DFT results

Within r²SCAN+rVV10, Ca<sub>6</sub>AuBi<sub>5</sub> (Cmmm, No. 65) is found to have an interband imaginary permittivity ε″ at 3 eV of 5.7 and an interband imaginary permittivity ε″ at 5 eV of 6.8.

Ti<sub>2</sub>NiP (P2<sub>1</sub>/m, No. 11) was studied in r2SCAN, where its interband imaginary permittivity ε″ at 3 eV equals 18 and its interband imaginary permittivity ε″ at 5 eV equals 9.7.

SrSO<sub>3</sub> (strontium sulfite) (Pnma, No. 62) was studied in r2SCAN, where its DOS effective mass m<sub>d</sub>* of the conduction band equals 4.5 m_e, its effective DOS N<sub>c</sub> (T = 300 K) equals 2.4e+20 cm⁻³, its energy distance from the lowest conduction band to the next equals 0.00 eV, its valence-band hole effective mass equals 3.7 m_e, its effective hole mass for density of states calculations equals 5.9 m_e and its valence-band effective DOS at 300 K equals 3.6e+20 cm⁻³.

Within r2SCAN, Sc4In5Ga2 (P2/m) is found to have a 3d orbital population per Sc atom (occupied states) of 1.9, a scandium 3d band centre (filled states only, Fermi level at zero) of -1.57 eV, a 5s orbital population per In atom (occupied states) of 1.1, an indium 5s band centre (filled states only, Fermi level at zero) of -5.75 eV, a 5p orbital population per In atom (occupied states) of 2.2 and an indium 5p band centre (filled states only, Fermi level at zero) of -2.84 eV.

KLaCdBr<sub>6</sub> (P-31c, No. 163) was studied in r²SCAN+rVV10, where its 3p orbital population per K atom (occupied states) equals 6.0, its K 3p-band center vs. VBM (occupied states) equals -11.52 eV, its 5d orbital population per La atom (occupied states) equals 1.6, its 4f orbital population per La atom (occupied states) equals 0.2, its La 4f-band center vs. VBM (occupied states) equals -0.54 eV and its 4d orbital population per Cd atom (occupied states) equals 10.

Within r2SCAN, CsBaInF<sub>6</sub> (Imma, No. 74) is found to have a DOS effective mass m<sub>d</sub>* of the conduction band of 0.64 m_e, an effective DOS N<sub>c</sub> (T = 300 K) of 1.3e+19 cm⁻³, an energy distance from the lowest conduction band to the next of 2.03 eV, a valence-band hole effective mass of 4.8 m_e, an effective hole mass for density of states calculations of 13 m_e and a valence-band effective DOS at 300 K of 1.2e+21 cm⁻³.

NaRh<sub>2</sub>GeAs (I4mm, No. 107) was studied in r2SCAN, where its computed E<sub>gap</sub> equals 0.0 eV.

Within r²SCAN+U, CrNbO<sub>4</sub> (chromium niobate) (P2/c, No. 13) is found to have an E above hull of 0.0 meV/atom and a density ρ of 5.42 g/cm^3.

LiNpSn<sub>2</sub>Br<sub>8</sub> (P2/m, No. 10) was studied in r²SCAN+rVV10, where its net magnetic moment μ equals 0.3 Bohr magnetons per atom.

Within r²SCAN+rVV10, HgU<sub>2</sub>I<sub>6</sub> (P-31m, No. 162) is found to have an E above hull of 139 meV/atom, a cohesive energy of 3.36 eV atom⁻¹, a density ρ of 5.57 g/cm^3 and a formation energy E<sub>f</sub> calculated with spin–orbit coupling (SOC) of -0.911 eV atom⁻¹.

Within r²SCAN + SOC, HgCdRe<sub>2</sub>O<sub>8</sub> (C2/m, No. 12) is found to have a valence-band spin splitting Δ<sub>v</sub> of 0.00 meV, a valence-band spin-splitting constant of 0.00 eV Å, a spin-orbit-induced spin splitting in the conduction band of 0.00 meV and a k-linear conduction-band spin-splitting coefficient of 0.00 eV Å.

C14 Laves phase Li2Ca (P63/mmc) was studied in r2SCAN, where its ΔH<sub>f</sub> equals 0.0 eV atom⁻¹. In experiments on it, the formation enthalpy is -8.099 kJ/mol (solution calorimetry in liquid Al).

Within r2SCAN, YTi<sub>2</sub>Pt<sub>2</sub>In<sub>3</sub> (Amm2, No. 38) is found to have an optical reflectivity R at 450 nm of 53 %, an optical reflectivity R at 550 nm of 58 %, an optical reflectivity R at 633 nm of 57 % and an optical reflectivity R at 650 nm of 57 %.

Within r2SCAN, AgMgScF6 (P-31c) is found to have an electron effective mass in the ab plane of 0.68 m_e and a m<sub>e</sub>* along c of 0.64 m_e.

Ag<sub>3</sub>Pd<sub>3</sub>Te<sub>8</sub> (R-3m, No. 166) was studied in r²SCAN+rVV10, where its density of states at the Fermi level equals 0.69 per eV per atom.

Within r2SCAN, CaNi<sub>5</sub>In<sub>7</sub> (Imm2, No. 44) is found to have an optical absorption per unit volume of a small spherical particle in water between 400 and 700 nm of 14 μm²/μm³ and an optical absorption per unit volume of a small spherical particle in water between 700 and 1350 nm of 5.7 μm²/μm³.